Simulation summary

r²SCAN run on CrS₆Sc₂Tl₃ in C2/m finished: calculated lowest direct bandgap = 0.82 eV, calculated E_gap with SO coupling = 0.69 eV
r2SCAN+rVV10 run on PoRb₂Se₂V in C2/m finished: calculated lowest direct bandgap = 0.73 eV, calculated E_gap with SO coupling = 0.70 eV
HSE run on CaNiO₆Ti₂ in C2/c finished: calculated lowest direct bandgap = 4.34 eV
HSE run on C₆H₁₁Cl₃O₂ in P2₁ finished: calculated lowest direct bandgap = 7.16 eV, calculated E_gap with SO coupling = 7.15 eV
HSE run on AgBr₆Na₂Rh in R3 finished: calculated lowest direct bandgap = 2.44 eV, calculated E_gap with SO coupling = 2.29 eV
HSE run on AuLaS₂ in P2₁/m finished: calculated lowest direct bandgap = 2.06 eV, calculated E_gap with SO coupling = 1.63 eV, calculated direct gap Eg,dir with spin-orbit coupling included = 1.95 eV
HSE run on La2CoPdO6 in P21/c finished: calculated lowest direct bandgap = 2.28 eV
HSE run on S₂ScTl in R3̄m finished: calculated lowest direct bandgap = 2.61 eV, calculated E_gap with SO coupling = 1.19 eV, calculated direct gap Eg,dir with spin-orbit coupling included = 2.58 eV; vs lab value: S2ScTl (P63/mmc): band gap 1.51 eV (optical)
HSE run on CsNpO₆Pb₂ in R3 finished: calculated lowest direct bandgap = 2.38 eV, calculated E_gap with SO coupling = 1.98 eV, calculated direct gap Eg,dir with spin-orbit coupling included = 2.03 eV
HSE run on AgCl₈Ga₂Tl in R3̄ finished: calculated lowest direct bandgap = 4.94 eV, calculated E_gap with SO coupling = 4.71 eV, calculated direct gap Eg,dir with spin-orbit coupling included = 4.79 eV
HSE run on CN₂O₂Y₂ in P6₃/mmc finished: calculated lowest direct bandgap = 5.19 eV, calculated E_gap with SO coupling = 5.18 eV
GW (G₀W₀@r2SCAN) run on AsS₃Sc in Pnma finished: calculated lowest direct bandgap = 1.85 eV, quasiparticle weight at the valence band maximum = 0.75, quasiparticle weight at the conduction band minimum = 0.77, calculated E_gap with SO coupling = 1.79 eV, calculated direct gap Eg,dir with spin-orbit coupling included = 1.84 eV
HSE run on AgZn3(CO3)4 in C2 finished: calculated lowest direct bandgap = 1.28 eV
HSE run on Ir₂O₆Y in P3̄1m finished: calculated lowest direct bandgap = 0.89 eV
HSE run on F₅GdPb in C2/c finished: calculated lowest direct bandgap = 6.69 eV, calculated E_gap with SO coupling = 6.02 eV
GW (G₀W₀@r2SCAN) run on Bi4MgS7 in Cm finished: calculated lowest direct bandgap = 1.85 eV, quasiparticle weight at the valence band maximum = 0.75, quasiparticle weight at the conduction band minimum = 0.79, calculated E_gap with SO coupling = 1.04 eV, calculated direct gap Eg,dir with spin-orbit coupling included = 1.06 eV
HSE run on C₁₂H₁₄N₂O₃S in P1̄ finished: calculated lowest direct bandgap = 3.33 eV, calculated E_gap with SO coupling = 3.33 eV
HSE run on CaLi₂O₇Ta₂ in Cmcm finished: calculated lowest direct bandgap = 4.15 eV, calculated E_gap with SO coupling = 4.13 eV, calculated direct gap Eg,dir with spin-orbit coupling included = 4.15 eV
HSE run on Ga₂Se₂Te in Cc finished: calculated lowest direct bandgap = 2.12 eV, calculated E_gap with SO coupling = 2.01 eV, calculated direct gap Eg,dir with spin-orbit coupling included = 2.01 eV
HSE run on Ag₂Se in Pnma finished: calculated lowest direct bandgap = 0.35 eV, calculated E_gap with SO coupling = 0.27 eV, calculated direct gap Eg,dir with spin-orbit coupling included = 0.33 eV; vs lab value: Ag2Se (P212121): band gap 0.2 eV (polycrystal), band gap 0.07 eV (approximate)
HSE run on PbPuSe₄Tl₂ in P2/m finished: calculated lowest direct bandgap = 0.12 eV
HSE run on Gd₆IrO₁₂ in R3̄ finished: calculated lowest direct bandgap = 2.12 eV
GW (G₀W₀@r2SCAN) run on ordered Cd₀.₂Zn₀.₈Se in R3m finished: calculated lowest direct bandgap = 2.16 eV, quasiparticle weight at the valence band maximum = 0.78, quasiparticle weight at the conduction band minimum = 0.81, calculated E_gap with SO coupling = 2.04 eV, calculated direct gap Eg,dir with spin-orbit coupling included = 2.04 eV; vs lab value: Cd0.2Zn0.8Se (alloy, zincblende, F-43m): band gap 2.37 eV (film, 300 K, spectroscopic ellipsometry)
HSE run on F₆FrOs in R3̄ finished: calculated lowest direct bandgap = 3.82 eV